Calculations on Ti<sub>3</sub>S<sub>3</sub>Se<sub>2</sub>Te in No. 146 with SOGGA11 yield a theoretical E<sub>gap</sub> of 0.00 eV. Calculations on AlBAsSb in Pmm2 (-0.5% biaxial strain in the (001) plane) with DFT-r2SCAN yield a theoretical E<sub>gap</sub> of 0.00 eV. With DFT-HSE06, we obtain for Au<sub>2</sub>Cu<sub>3</sub>In in No. 187 a theoretical E<sub>gap</sub> of 0.00 eV. With DFT-HSE06, we obtain for GaAlN<sub>2</sub> in No. 166 a theoretical E<sub>gap</sub> of 3.42 eV. Calculations on indium thiobromide in No. 12 with r2SCAN+D3(BJ) yield a theoretical E<sub>gap</sub> of 2.26 eV. Calculations on In<sub>6</sub>AlAs<sub>6</sub>Sb in No. 160 (at 4 GPa) with GAM yield a theoretical E<sub>gap</sub> of 0.00 eV. With TM, we obtain for KRhSe<sub>2</sub> in No. 166 a theoretical E<sub>gap</sub> of 0.88 eV. With HISS, we obtain for perovskite strontium ferrate(IV) (+3% [001] uniaxial strain) a theoretical E<sub>gap</sub> of 0.00 eV. Measurements on SrFeO3 (Pm-3m) find a band gap of 0.0 eV (film, ellipsometry).